Computed values

Within vdW-DF-cx, benitoite-type BaTiSi3O9 is found to have a calculated Eg^dir of 3.32 eV.
Cu2SnS3 (Cc) was studied in r²SCAN, where its binding energy per atom relative to free atoms equals 3.74 eV per atom.
Experiment gives HgSO4 (Pmn21) a formation enthalpy of -704.17 kJ/mol (298 K). HgSO4 (Pmn21, no. 31) was studied in PET-MAD (a learned potential that was trained on r2SCAN), at its own relaxed structure and not DFT's, where its E_form equals -1.13 eV per atom.
Measurements on SrF2 (Fm-3m) find a longitudinal speed of sound of 5.21 km/s (fluorite, polycrystal), a transverse speed of sound of 2.845 km/s (300 K, Hill average of single-crystal elastic constants) and a Debye temperature of 380 K. cubic SrF2 was studied in AM05, where its compressional wave velocity vp equals 5.16 km/s, its shear sound velocity equals 2.83 km/s and its T_Debye equals 371 K.
Experimentally, NiPS3 (C2/m) has a = 5.812 Å (on the paper's own axes). NiPS3 (C2/m, no. 12) was studied in r2SCAN+D4, where its a equals 5.806 Å, its b equals 10.052 Å, its lattice constant c equals 6.649 Å and its unit cell parameter beta equals 106.85 deg.
Measurements on TlAsS2 (P21/c) find a band gap of 1.8 eV (lorandite). TlAsS2 (P21/c) was studied in HSE06+D3, where its calculated Eg^dir equals 2.34 eV.
Within HSE, Pd(IO3)2 (Pbca) is found to have a calculated Eg of 3.11 eV.
Measurements on LiCl (Fm-3m) find a = 5.14 Å (300 K). B1 LiCl was studied in BLYP, where its a equals 5.231 Å.
Within revPBE+D3, tetragonal KO2 (I4/mmm, no. 139) is found to have a net magnetic moment μ of 0.33 μB/atom.
In the lab, BaEu2ZnO5 (Pnma) shows a volume of 14.48 Å³/atom (diffraction). BaEu2ZnO5 (barium europium zinc oxide) (Pnma, no. 62) was studied in GGA-PBE, where its atomic volume equals 14.8 A^3/atom.
When Ti5Ge3 (P63/mcm) is measured, the formation enthalpy is -558 kJ/mol (give or take 0.052, by the third law with an estimated entropy, at 298 K, by Knudsen effusion mass spectrometry). Ti5Ge3 (titanium germanide) (P63/mcm, no. 193) was studied in MACE-MPA-0 (a learned potential that was trained on PBE), at its own relaxed structure and not DFT's, where its E_form equals -0.70 eV per atom.
Within HSE06+D3, strontianite (SrCO3) is found to have a calculated Eg of 6.49 eV.
Within r2SCAN-L, Cs2AgSbCl6 double perovskite is found to have a calculated Eg of 1.56 eV.
In experiments on Cs2TeBr6 (Fm-3m), the optical gap is 2.2 eV (optical). vacancy-ordered double perovskite Cs2TeBr6 was studied in RPBE, where its calculated Eg equals 2.42 eV.
When HfTe2 (P-3m1) is measured, a = 3.951, c = 6.658 Å. Within r2SCAN+D3, CdI2-type HfTe2 is found to have an a of 3.977 Å and a lattice constant c of 6.758 Å.
orthorhombic Ta3N5 was studied in revPBE+D3 (remark: the highest polar mode's), where its zone-center transverse-optic mode frequency ωTO equals 850 cm⁻¹.
Experimentally, MoSe2 (P63/mmc) has a smallest direct gap of 1.55 eV (single crystal, 300 K, A exciton transition energy, exciton binding not added, piezoreflectance). 2H-MoSe2 (P63/mmc) (on the r2SCAN+rVV10 structure) was studied in B3LYP (remark: it relaxed far from the starting structure), where its calculated Eg^dir equals 2.24 eV.
Experimentally, CdS (wurtzite, P63mc) has a Debye temperature of 219.32 K (from elastic constants). cubic CdS (F-43m, no. 216) was studied in HSE, where its T_Debye equals 227 K.
Experimentally, CoSb3 (Im-3) has a formation enthalpy of -67 kJ/mol, or -0.174 eV/atom (skutterudite). skutterudite CoSb3 was studied in PBE+D3, where its E_form equals -0.21 eV per atom.
In the lab, NdIr2 (Fd-3m) shows a volume of 18.33 Å³/atom (diffraction). Within GGA-PBE, C15 NdIr2 is found to have an atomic volume of 19.0 A^3/atom.
Experimentally, FeSO4·H2O (C2/c) has a bulk modulus of 45.2 GPa (high-pressure XRD). Within revPBE+D3, szomolnokite (FeSO4·H2O) (C2/c) (remark: D3 may have made this false) is found to have an incompressibility of 49 GPa.
As measured, MnWO4 (P2/c) has a bulk modulus of 131 GPa (single crystal, high-pressure single-crystal diffraction of Macavei and Schulz). MnWO4 (P2/c) was studied in BLYP, under hydrostatic pressure, where its incompressibility equals 105 GPa.
zircon-type TbPO4 was studied in DFT-LDA, where its high-frequency dielectric constant equals 3.38.
In the lab, Zn3As2 (I41/acd) shows a band gap of 1.0 eV. Within DD-r2SCANH, Zn3As2 (zinc arsenide) (P42/nmc, no. 137) (structure from r2SCAN relaxation) is found to have a calculated Eg^dir of 0.55 eV.